Calculated properties

Within PBE+U, Sr2Ni2Zn5F18 in P-1 is found to have a magnetic moment per atom of 0.1 Bohr magnetons per atom.
L12 Pd3Sn was studied in MS2, where its atomic volume equals 16 Å^3/atom. As measured, it has a volume of 15.71 Å³/atom (diffraction).
Hf6CN3 in Pm was studied in LAK, where its density of states N(E) averaged over approximately E_F ± 0.2 eV equals 0.313 states/eV per atom.
In2Ga5As7 in P1 ((100) in-plane biaxial strain of -2.4%) was studied in r2SCAN meta-GGA, where its cell parameter a equals 3.996 Å, its b lattice parameter equals 9.279 Å, its lattice constant c equals 9.786 Å, its density equals 5.565 g/cm^3, its avg. NN distance r_NN equals 2.448 Å and its minimum first-shell coordination distance d_min of As equals 2.406 Å.
Within GGA-PBE, ordered In0.25Ga0.375Al0.375N in Cm (+1.5% [001] uniaxial strain) is found to have a cell parameter a of 21.92 Å, a b lattice parameter of 3.249 Å, a lattice constant c of 5.783 Å, a density of 5.276 g/cm^3, an avg. NN distance r_NN of 1.951 Å and a minimum first-shell coordination distance d_min of In of 2.110 Å.
Within GGA-PBE, ScHf3 in P63/mmc is found to have a cell parameter a of 6.438 Å, a lattice constant c of 5.046 Å, a density of 10.64 g/cm^3, an avg. NN distance r_NN of 3.133 Å, a minimum first-shell coordination distance d_min of Sc of 3.135 Å and a maximum distance from Sc to its first-shell neighbors of 3.219 Å.
NiCu5Al2 in R-3m was studied in GGA-PBE, where its atomic volume equals 12 Å^3/atom.
zinc-blende GaAs in F-43m (-1% biaxial strain in the (001) plane) was studied in DFT-LDA, where its strain energy equals 1.761 meV per atom and its mean in-plane stress σ_∥ (positive = tensile) equals -1.277 GPa.
YSc2In2N5 in R-3m was studied in GGA-PBEsol, where its electron effective mass m* equals 0.34 m₀.
YAl3Sb4 in Pmm2 was studied in GGA-PBEsol (remark: doubtful: it relaxed to a cell whose proportions differ from the given one's by over 8%), where its ΔE_f equals -0.1 eV per atom.
YCoGa5 in P4/mmm (at a pressure of 3 GPa) was studied in PET-MAD-S 1.6 (machine-learned potential), where its atomic volume equals 16 Å^3/atom.
B20 RuGe was studied in DFT-LDA, where its density equals 10.41 g/cm^3, its avg. NN distance r_NN equals 2.435 Å, its cell parameter a equals 4.804 Å and its average Ge-site bond length (13 nearest neighbors) equals 2.768 Å. When it is measured, a = 4.847 Å (X-ray diffraction).
Cu2InScO4 in P-3m1 was studied in GW (G₀W₀@PBEsol), where its computed electronic band gap equals 1.8 eV.
Within WC, O3-NaCoO2 in R-3m (+3% uniaxial strain along [1-100], other dimensions held) is found to have a strain energy of 8.004 meV per atom and a σ_uniaxial (tensile > 0) of 8.994 GPa.
Sr2FeSbO6 in C2/m was studied in PBE+U, where its cell parameter a equals 9.803 Å, its b lattice parameter equals 5.664 Å, its lattice constant c equals 5.701 Å and its β (conventional cell) equals 125.5 degrees.
Within rVV10, 1T-Sc2CCl2 in P-3m1 is found to have a ΔE_f of -1.7 eV per atom.
Within GGA-PBEsol, an ultrathin sheet of zirconium ditelluride (ZrTe2) (under an in-plane biaxial strain of +1.5%) is found to have a vacuum work function of 5.0 eV.
Within DFT-LDA, ordered InSb0.25As0.75 in P-43m is found to have an atomic volume of 29 Å^3/atom.
Within r2SCAN meta-GGA, Ti3W3SiGe2 in P-62m is found to have an atomic volume of 15 Å^3/atom.
Within r2SCAN meta-GGA, Li4TiCrO6 in C2 is found to have a largest local magnetic moment (spin contribution) of 2.000 μB.
Within AM05, Fe2Pd in P-6m2 is found to have a density of states N(E) averaged over approximately E_F ± 0.2 eV of 1.620 states/eV per atom, a spin polarization near E_F of -14.05 % and a largest local magnetic moment (spin contribution) of 2.856 μB.
ordered AlTe0.5Se0.5 in P-6m2 was studied in PBE+D3(BJ), where its electron effective mass m* equals 0.45 m₀.
Within GGA-PBEsol, PtAl5 in P4/mmm is found to have a computed electronic band gap of 0.0 eV.
TiW4 in C2/m (-0.75% [010] uniaxial strain) was studied in PET-OMat-S (machine-learned potential), where its atomic volume equals 16 Å^3/atom.
KBiHf2O6 in Pmm2 (at 10 GPa) was studied in BLYP, where its atomic volume equals 14 Å^3/atom.
Within GGA-PBE, Ni2In3 in P-3m1 ((0001) in-plane biaxial strain of -2%) is found to have a strain component in the direction normal to (0001) of 1.289 %.
ordered WS1.5Se0.5 in P3m1 (at a pressure of 1.5 GPa) was studied in PBE+D3(BJ), where its computed direct gap E_g,dir equals 1.495 eV.
Within LAK, IrPd3 in P-6m2 (at a pressure of 2 GPa) is found to have a DOS(E_F) of 1.651 states/eV per atom.
Within r2SCAN meta-GGA, Fe3GaC in Pm-3m (ferromagnetic order) is found to have a magnetic moment per atom of 1.2 Bohr magnetons per atom.
CdZnV2O7 in C2 (+2.25% biaxial strain in the (001) plane) was studied in HSE03, where its computed direct gap E_g,dir equals 3.706 eV.
Within PET-OMAD-S+D3(BJ) (machine-learned potential), AlVSe4 in I-4 is found to have a lowest optical-branch frequency at the BZ center (negative for an imaginary mode) of 61.27 cm-1.
Within GGA-PBE, TiTaCN in R3m is found to have a density of states N(E) averaged over approximately E_F ± 0.2 eV of 0.330 states/eV per atom and a mean Fermi speed of 6.801 10⁵ m/s.